Simulation summary

We ran HSE06+D3 on Y<sub>12</sub>In<sub>11</sub>AsS<sub>36</sub> (space group Pm) and found that its formation energy is -1.4 eV per atom.

We ran r2SCAN on Zr<sub>2</sub>O (space group P-3m1) and found that its formation energy is -1.9 eV per atom.

When CaAg2Bi2 (space group P4/nmm) is calculated with r2SCAN, the formation energy is -0.3 eV per atom.

We ran r2SCAN on lanthanum stannate (space group P-1) and found that its formation energy is -2.6 eV per atom. Experimentally, La2Sn2O7 (Fd-3m) has a formation enthalpy of -3091 kJ/mol (drop solution calorimetry with the oxides' enthalpies).

We ran r2SCAN on SrLa<sub>4</sub>ON<sub>4</sub> (space group I4/mmm) and found that its formation energy is -1.8 eV per atom.

When LiBa<sub>8</sub>Zn<sub>7</sub>As<sub>8</sub>F<sub>8</sub> (space group I-4m2) is calculated with r2SCANh, the formation energy is -2.2 eV per atom.

We ran r2SCAN on LaMn<sub>2</sub>B<sub>6</sub> (space group Immm) and found that its formation energy is -0.5 eV per atom.

When Zr<sub>2</sub>CoP (space group P2<sub>1</sub>/m) is calculated with r2SCAN+rVV10, the formation energy is -1.0 eV per atom.